compound  symmetry  system  functional  result  experiment
TiO2-II  Pbcn  Ca substituting for Ti, 1 in 8  HSE06  calculated largest eigenvalue gap in the neighborhood of the Fermi level 2.556 eV; calculated energy gap between occupied and unoccupied states 0.974 eV; total magnetic moment per cell 2 μB; maximum local spin moment 0.526 μB  TiO2 (Pbcn): optical gap = 3.18 eV (nanostructure, roughly, taken as an indirect gap, at an unstated temperature, by EELS and diffuse reflectance, on a nanocrystalline powder)
α-SSn  #62  -  PBE0  calculated largest eigenvalue gap in the neighborhood of the Fermi level 2.052 eV; calculated energy gap between occupied and unoccupied states 2.052 eV  band gap = 1.11 eV (orthorhombic, single crystal, 77 K, indirect, optical absorption)
hexagonal Bi<sub>2</sub>Ge<sub>3</sub>O<sub>9</sub>  #176  -  HSE06+D3(BJ)  calculated largest eigenvalue gap in the neighborhood of the Fermi level 4.505 eV; calculated energy gap between occupied and unoccupied states 4.505 eV  -
tetragonal La<sub>2</sub>O<sub>5</sub>Te<sub>2</sub>Zr<sub>2</sub>  #139  -  r2SCAN+D3(BJ)-ATM  calculated largest eigenvalue gap in the neighborhood of the Fermi level 1.225 eV; calculated energy gap between occupied and unoccupied states 1.225 eV  -
monoclinic C<sub>3</sub>Cl<sub>4</sub>Se<sub>2</sub>  #11  V<sub>Se</sub><sup>0</sup> defect, 36-atom cell  HSE06+D3(BJ)  calculated largest eigenvalue gap in the neighborhood of the Fermi level 1.955 eV; calculated energy gap between occupied and unoccupied states 1.955 eV  -
rhombohedral GaInSSe  #160  -  r2SCAN+rVV10  calculated largest eigenvalue gap in the neighborhood of the Fermi level 1.027 eV; calculated energy gap between occupied and unoccupied states 1.027 eV  -
orthorhombic I<sub>4</sub>Na<sub>2</sub>Pb  #65  -  DD-PBE0  calculated largest eigenvalue gap in the neighborhood of the Fermi level 4.265 eV; calculated energy gap between occupied and unoccupied states 4.265 eV  -
monoclinic Al<sub>2</sub>InN<sub>6</sub>Sc<sub>3</sub>  #10  Al<sub>Sc</sub><sup>0</sup> defect (site 1 of 2), 24-atom cell  B3LYP  calculated largest eigenvalue gap in the neighborhood of the Fermi level 2.785 eV; calculated energy gap between occupied and unoccupied states 2.785 eV  -